Simulation summary

Ca3MgMo4O16 (C2, No. 5); PBEsol; volume: 12.2 Å³/atom
HgSSn (P3m1, No. 156); r²SCAN; volume: 27.6 Å³/atom
Hf2SSeTe2 (Pmm2), at 1 GPa; BEEF-vdW; volume: 28.8 Å³/atom
rubidium(I) oxide (Rb2O) (Pnma, No. 62); optB88-vdW; volume: 23.8 Å³/atom; vs measured: Rb2O (Fm-3m): volume 25.52 Å³/atom (diffraction)
BT2 (BaTi2O5) (Pnma, No. 62), +0.8% [010] uniaxial strain; r²SCAN; volume: 13.8 Å³/atom; vs measured: unstrained BaTi2O5 (C2): volume 12.70 Å³/atom (293 K, diffraction)
CuO8V3 (C2/m, No. 12), +0.5% equibiaxial strain in (010); SevenNet-l3i5 (machine-learned potential); volume: 13.0 Å³/atom
AgK5O2Pd (P4/mmm, No. 123), +1% [001] uniaxial strain; GAM; volume: 31.4 Å³/atom
T′-lanthanum copper oxide (I4/mmm, No. 139); PBEsol; volume: 14.0 Å³/atom; vs measured: La2CuO4 (Cmce): volume 13.58 Å³/atom (diffraction)
Sr4TiCoO8 (Cmmm), at 4 GPa; MACE-MPA-0 (machine-learned potential); volume: 13.1 Å³/atom
CdPb2SnTe4 (R3m, No. 160), R3m atomic arrangement with 30% mixed pairs; PBEsol; volume: 31.2 Å³/atom
CsPbBr3 (R-3c); PBEsol; volume: 39.5 Å³/atom; vs measured: CsPbBr3 (Pnma): volume 39.66 Å³/atom (293 K, diffraction)
Au2CuMg3Y3 (P-62m, No. 189), -1.2% equibiaxial strain in (11-20); PBEsol; volume: 21.4 Å³/atom
N2TeZr2 (Immm, No. 71), +1% equibiaxial strain in (001); SOGGA11; volume: 19.6 Å³/atom
Ti7As (I4/mmm); PET-MAD-S 1.6 (machine-learned potential); volume: 16.5 Å³/atom
AlLiNbRh (F-43m, No. 216); optB88-vdW; volume: 14.6 Å³/atom
Mg4S4SeZn (P1, No. 1); PBEsol; volume: 22.5 Å³/atom
LaAlSiO (P63mc), at 7.5 GPa; PBEsol; volume: 18.0 Å³/atom
BaPbSe4Ti (P2_1/m, No. 11); SevenNet-0 (machine-learned potential); volume: 30.7 Å³/atom
C10F8 (P21/c), +2.4% uniaxial strain along [010]; rVV10; volume: 12.0 Å³/atom; vs measured: unstrained C10F8 (P21/c): volume 11.76 Å³/atom (100 K, diffraction)
Hf3Sb2 (R-3m, No. 166); PBEsol; volume: 23.3 Å³/atom
CsZn2I5 (C2); r²SCAN; volume: 42.7 Å³/atom
ordered NiGe0.5Si0.5 (P4/nmm, No. 129); r²SCAN; volume: 12.2 Å³/atom
Ag4Al3Cu (P2/m, No. 10); vdW-DF-cx; volume: 15.8 Å³/atom
As2Bi2Ga3In (Pmm2, No. 25); LDA; volume: 28.0 Å³/atom